Crystal  Theory  Atomic volume [Å³ per atom]  experiment
pyrite-type silicon dioxide  MACE-MPA-0 (machine-learned potential)  7  SiO2 (P3221): volume 12.56 Å³/atom (298 K, diffraction)